[SevenNet-0 (machine-learned potential)] Nb in Im-3m, at 5 GPa: volume = 17.8 Å³/atom; vs lab value: Nb (Im-3m) at ambient pressure: volume 17.98 Å³/atom (diffraction)
[GGA-PBE] niobium iron antimonide half-Heusler: volume = 17.6 Å³/atom
[GGA-PBEsol] Fe₉PtNi₂ in P4/mmm, 15 GPa: net magnetic moment = 1.99 μB/atom
[r²SCAN] LiAgCl₂ in R-3m, [0001] axis strained uniaxially by -3%: lattice constant a = 3.797 Å, lattice constant c = 18.37 Å, density = 4.034 g/cm³, mean distance to the nearest neighbour = 2.637 Å, shortest distance from Ag to its first shell of neighbours = 2.755 Å, longest distance from Ag to its first shell of neighbours = 2.755 Å
[r²SCAN] rutile manganese(II) fluoride: largest spin moment on one atom = 4.250 μB; vs lab value: ordered moment 5 μB (rutile, for Mn)
[GGA-PBE] OsIrGe in P4/nmm (remark: doubtful: it includes the strain energy of another functional's geometry): formation energy = 0.29 eV/atom
[MACE-MPA-0 (machine-learned potential)] GdMn₂Sb₂ in P-3m1: shear modulus (Hill average) = 17.27 GPa, Young's modulus (Hill average) = 46.21 GPa, elastic constant C11 = 69.58 GPa, elastic constant C12 = 28.10 GPa, elastic constant C13 = 36.41 GPa, elastic constant C33 = 94.87 GPa
[r²SCAN] Ge₂BiSb₃Te₈ in Cm, under uniaxial strain of +3% in the [010] direction, other dimensions fixed: energy relative to the unstrained cell = 5.099 meV/atom
[GGA-PBE] Sc₂GaN₃ in P-3m1, cell parameters taken from Sc₂AlN₃: bulk modulus = 236 GPa
[r²SCAN] Ru₃Ir₂Co in P-3m1: net magnetic moment = 0.38 μB/atom
[GGA-PBE] Mg₂AsCl in P3m1, ε_biax = -1.2% in the (0001) plane: volume = 23.2 Å³/atom
[GGA-PBEsol] Hf₃NbO₈ in Pm-3m, 1.5 GPa: volume = 10.5 Å³/atom
[GGA-PBEsol] Nb2TiVO8 in Cmm2: density = 5.216 g/cm³, mean distance to the nearest neighbour = 1.970 Å, lattice constant a = 6.640 Å, lattice constant b = 6.645 Å, lattice constant c = 5.954 Å, mean distance from the Ti site to its 6 nearest neighbours = 1.978 Å
[LDA] In₅GaAs₆ in P3m1: formation energy = -0.21 eV/atom
[EAM (force field)] PdPt₂Ni in Pmmm (remark: without LO-TO splitting): highest zone-center phonon frequency = 218 cm-1
[LDA] Pd2In3 in P-3m1, on the lattice of Ni2In3: calculated band gap = 0.00 eV